rVV10 gives Cl5H2In in P1, no. 1 a computed direct band gap of 2.909 eV. r2SCANh+SOC predicts that BaCdO6Se2 in R-3, no. 148 (constrained to the BaSrSe2O6 lattice) has a computed direct band gap of 5.018 eV. PBEsol gives rhombohedral Al4C3 (+3.38% [1-100]/[0001] shear strain) a computed direct band gap of 1.911 eV. N12-SX gives tetragonal HfO2 (at 2.5 GPa) a computed direct band gap of 6.718 eV. When HfO2 (monoclinic, P21/c) at ambient pressure is measured, the smallest direct gap is 5.61 eV (powder, 300 K, diffuse reflectance).